Simulation summary

At the HSE06@PBE level, In2LaO6Sb (P-3m1) (at 6 GPa) shows a computed band gap of 1.65 eV.
According to PET-MAD-S 1.6 (machine-learned potential), InN5Sc4 (Immm) (+1.6% biaxial strain in the (010) plane, other dimensions held) has an energy relative to the unstrained cell of 8.218 meV/atom and a mean in-plane stress, positive in tension of 6.782 GPa.
At the r²SCAN+D3(BJ) level, 2H-SSeW (+2% biaxial strain in the (0001) plane, other dimensions held) shows a lowest optical phonon at the zone centre (negative if imaginary) of 22.30 cm⁻¹.
At the SevenNet-l3i5 (machine-learned potential) level, Ga2MnTi (Cmmm) shows a formation energy of -0.37 eV per atom.
According to PBEsol, matlockite ClFPb (-2.25% biaxial strain in the (001) plane, other dimensions held) (remark: without LO-TO splitting) has a highest zone-center phonon of 300 cm⁻¹.
According to HSE03, a sheet of GaSe has a computed band gap of 2.52 eV.
At the LDA+U level, CsF6HgMnRb (P4/nmm) shows a hole mass (harmonic mean over directions) of 0.529 m_e and a largest spin moment on one atom of 3.020 μB.
At the PBEsol level, AlGaN2 (Cm) (-2% biaxial strain in the (100) plane) shows a lattice constant a of 11.70 Å, a lattice constant b of 3.084 Å, a lattice constant c of 7.308 Å, a density of 4.866 g/cm³, a mean distance to the nearest neighbour of 1.888 Å and a shortest distance from N to its first shell of neighbours of 1.866 Å.
According to PBEsol, HfZrO4 (Cmmm) (+1.6% uniaxial strain along [001]) has a longest distance from O to its first shell of neighbours of 2.106 Å and a mean transverse strain of -0.528 %.
According to LDA, Si2CGe (I-42d) (-1% biaxial strain in the (001) plane) has an electron effective mass of 0.23 electron masses.
At the MACE-MPA-0 (machine-learned potential) level, Ba3HfO9Ti2 (P4mm) shows a formation energy of -3.31 eV per atom.
At the PBE+D3(BJ) level, Bi2STe2 (R-3m) (+0.8% biaxial strain in the (0001) plane) shows a lattice constant a of 4.276 Å, a lattice constant c of 29.04 Å, a density of 7.640 g/cm³, a mean distance to the nearest neighbour of 3.014 Å, a shortest distance from Bi to its first shell of neighbours of 2.996 Å and a longest distance from Bi to its first shell of neighbours of 3.041 Å. In the lab, unstrained Bi2STe2 (tetradymite, R-3m) shows a = 4.238, c = 29.589 Å and a density of 7550 kg/m³.
According to PBEsol, O5TaV (P2_1/m) (at 4.5 GPa) has a computed smallest direct gap of 1.754 eV.
According to MACE-MPA-0 (machine-learned potential), α-tin (Fd-3m) (-1% biaxial strain in the (001) plane) has an energy relative to the unstrained cell of 0.949 meV/atom and a mean in-plane stress, positive in tension of -0.428 GPa.
According to MACE-MPA-0 (machine-learned potential), BiNa2O6Ta (P4/mmm) (-1% uniaxial strain along [100]) has an energy relative to the unstrained cell of 1.312 meV/atom and a uniaxial stress, positive in tension of -3.142 GPa.
At the PBEsol level, Sr2HfTiO6 (I4/m) shows a volume of 12.6 Å³ per atom.
At the PBEsol level, Ca4Bi2O (I4/mmm) (-1.5% uniaxial strain along [001]) shows a mean transverse strain of 0.324 %.
At the LAK level, body-centered cubic silver shows a volume of 19.5 Å³ per atom. When Ag (Fm-3m) is measured, the volume is 16.87 Å³/atom (diffraction).
According to PBEsol, lithium calcium silicate (I-42m) has an electron effective mass of 0.49 electron masses.
At the LDA level, B2 ruthenium aluminide (Pm-3m) (+2.4% biaxial strain in the (001) plane, other dimensions held) shows a density of states within about 0.2 eV of the Fermi level of 0.834 states/eV per atom and a mean Fermi velocity of 5.334 10⁵ m/s.
At the PBEsol level, strontium titanate (P6_3/mmc) (+1% uniaxial strain along [1-100]) shows an electron effective mass of 0.66 electron masses. In experiments on SrTiO3 (Pm-3m), the electron mass is 1.5 mₑ (a cyclotron mass, at a low temperature, by quantum oscillations, on electron-doped single crystals).
According to PBE+SOC, ZrCu (Pm-3m) (+1.5% biaxial strain in the (001) plane) has a density of states within about 0.2 eV of the Fermi level of 1.390 states/eV per atom and a mean Fermi velocity of 2.941 10⁵ m/s.
At the r2SCAN level, BiCoMn6O12 (P1) shows a magnetic moment of 1.30 μB per atom.
At the WC level, PbSnSSe (R3m) shows a hole mass (harmonic mean over directions) of 0.501 m_e.
According to PBEsol, delafossite copper indium oxide (R-3m) (-1% biaxial strain in the (0001) plane) has a strain normal to the (0001) plane of 0.653 %.
At the SevenNet-l3i5 (machine-learned potential) level, NbTa3 (Fm-3m) shows a lowest optical phonon at the zone centre (negative if imaginary) of 106.7 cm⁻¹.
According to SevenNet-0 (machine-learned potential), AsBrCd2 (P3m1) (remark: without LO-TO splitting) has a highest zone-center phonon of 197 cm⁻¹.
At the PBE level, Ga4SbAs2P (P-42m) (+2% biaxial strain in the (001) plane) shows an energy relative to the unstrained cell of 5.789 meV/atom and a mean in-plane stress, positive in tension of 1.911 GPa.
At the r2SCAN level, Cl8Li6Mn (Fm-3m) shows a bulk modulus of 31 GPa.
According to PBEsol, FeMnNi3Pd3 (P4mm) (-1% biaxial strain in the (001) plane) has a density of states within about 0.2 eV of the Fermi level of 0.685 states/eV per atom, a spin polarisation near the Fermi level of -37.75 %, a largest spin moment on one atom of 3.617 μB, an energy relative to the unstrained cell of 2.106 meV/atom and a mean in-plane stress, positive in tension of -2.427 GPa.
According to PBE, delta2-molybdenum mononitride (at 10 GPa) has a density of states within about 0.2 eV of the Fermi level of 0.468 states/eV per atom and a mean Fermi velocity of 6.948 10⁵ m/s.
At the PET-OMat-S (machine-learned potential) level, AlAs5In6Sb2 (Cm) shows a formation energy of -0.21 eV per atom.